Calculated properties

WMn$_3$Co$_4$P$_4$ (Pm, No. 6), +0.75% biaxial strain parallel to (100) by SevenNet-0 (machine-learned potential) => volume 11.6 Å³ per atom
ordered CdS$_{0.75}$Se$_{0.25}$ (P3m1, No. 156) by HSE06@PBE => theoretical smallest direct gap 1.641 eV
ordered Mg$_{0.5}$Zn$_{0.5}$O (Pm, No. 6), -1.5% biaxial strain parallel to (001) by rigid-ion Morse (force field) => energy relative to the unstrained cell 2.135 meV/atom, mean in-plane stress, positive in tension -1.883 GPa
C14 TiFe$_2$, uniaxial strain ∥ [0001]: +1.2% by EAM (force field) => volume 13.3 Å³ per atom; vs experiment: unstrained TiFe2 (P63/mmc): volume 12.89 Å³/atom (diffraction)
hexagonal zinc selenide by GGA-PBEsol => volume 22.5 Å³ per atom; vs experiment: volume 22.39 Å³/atom (diffraction)
W6Mo (Fmmm), +2% biaxial strain in the (010) plane by GGA-PBE => volume 16.5 Å³ per atom
AuSn$_2$Sb$_2$ (Aea2, No. 41), -2% biaxial strain parallel to (001) by GGA-PBEsol => volume 25.0 Å³ per atom
BiSbSeTe$_2$ (P2$_1$/m, No. 11) by SevenNet-0+D3(BJ) (machine-learned potential) (remark: without LO-TO splitting) => highest zone-center phonon 169 cm⁻¹
ordered PtGe$_{0.25}$Si$_{0.75}$ (R3, No. 146), in the Ni$_4$GeSi$_3$ lattice by GGA-PBEsol => density of states within about 0.2 eV of the Fermi level 0.244 states/eV per atom
wurtzite gallium nitride (P6$_3$mc, No. 186) by r2SCAN+D3(BJ) => static dielectric constant 9.8; vs experiment: static permittivity 9 (300 K)
CaMn$_2$As$_2$ (P$\bar{3}$m1, No. 164), +2% biaxial strain parallel to (0001) by rSCAN => magnetic moment 0.00 μB per atom
ordered InAs$_{0.5}$Sb$_{0.5}$ (P3m1, No. 156) by GGA-PBE (remark: doubtful) => shear modulus (Hill average) 19.72 GPa, Young's modulus (Hill average) 51.03 GPa, elastic constant C11 68.08 GPa, elastic constant C12 32.75 GPa, elastic constant C13 21.21 GPa, elastic constant C33 84.51 GPa
Ag3Cu3Sn2 (Pm), +1% uniaxial strain along [100] by GGA-PBEsol => theoretical band gap 0.00 eV
MnFeNi (Imm2) by GGA-PBEsol (remark: doubtful) => longest distance from Mn to its first shell of neighbours 2.479 Å
B2 cesium bromide by MACE-MPA-0+D3(BJ) (machine-learned potential) => volume 39.9 Å³ per atom
In$_5$Al$_2$P$_5$Sb$_2$ (R3m, No. 160) by GGA-PBEsol => volume 26.4 Å³ per atom
ordered K$_{0.5}$Li$_{0.5}$TaO$_3$ (R3, No. 146) by HSE06@PBE => theoretical smallest direct gap 4.669 eV
LaYAl2O6 (P4/mmm) by GGA-PBE (remark: doubtful) => hole mass (harmonic mean over directions) 0.830 m_e
WSeTe (P-6m2) by PBE+D3(BJ) => lattice constant a 3.385 Å, lattice constant c 13.28 Å, density 9.841 g/cm³, mean distance to the nearest neighbour 2.631 Å
Zn7S4Se3 (R3m), R3m order with 29% unlike pairs by Stillinger-Weber (force field) (remark: without LO-TO splitting) => highest zone-center phonon 462 cm⁻¹
HfZrO4 (P-4m2), +3.6% uniaxial strain along [001] by GW (G0W0 from PBE) => theoretical smallest direct gap 6.089 eV
lead hafnate (P4mm, No. 99) by GGA-PBE => theoretical band gap 2.22 eV; vs experiment: PbHfO3 (perovskite, Pbam): band gap 3.4 eV (optical measurement)
ordered Mg$_{0.75}$Zn$_{0.25}$O (Pm$\bar{3}$m, No. 221), +3.6% [001]/[110] shear strain by rigid-ion Morse (force field) => lowest optical phonon at the zone centre (negative if imaginary) 185.8 cm⁻¹
AlB$_2$P$_2$As (P3m1, No. 156), +2% biaxial strain parallel to (10$\bar{1}$0) by r²SCAN => volume 15.5 Å³ per atom
ordered YSc$_{0.5}$In$_{0.5}$N$_2$ (P2/m, No. 10), -0.5% biaxial strain parallel to (010) by GGA-PBEsol (remark: doubtful) => static dielectric constant 60.7
scandium oxysulfide (P6$_3$/mmc, No. 194) by HSEsol => theoretical smallest direct gap 3.721 eV
TaNb$_2$B$_2$ (P4/mbm, No. 127), +3% biaxial strain parallel to (001) by GGA-PBE => volume 13.3 Å³ per atom
ZnNaAgSnSe$_4$ (C2, No. 5), under an applied pressure of 2 GPa by HSE06@PBE => theoretical band gap 1.67 eV
InAl$_2$P$_3$ (Cmc2$_1$, No. 36), (001) in-plane biaxial strain of -2.25%, no out-of-plane cell relaxation by GGA-PBE => mean distance to the nearest neighbour 2.372 Å, shortest distance from Al to its first shell of neighbours 2.337 Å, longest distance from Al to its first shell of neighbours 2.372 Å
MgZnPI (P3m1, No. 156), +1.6% biaxial strain parallel to (0001) by GW (G0W0 from PBE) => theoretical smallest direct gap 1.871 eV
Mn2IrPd (C2/m), +2% biaxial strain in the (001) plane by PW91 => theoretical band gap 0.00 eV
ZrTiGe2Si2 (F222) by rev-vdW-DF2 => density of states within about 0.2 eV of the Fermi level 0.359 states/eV per atom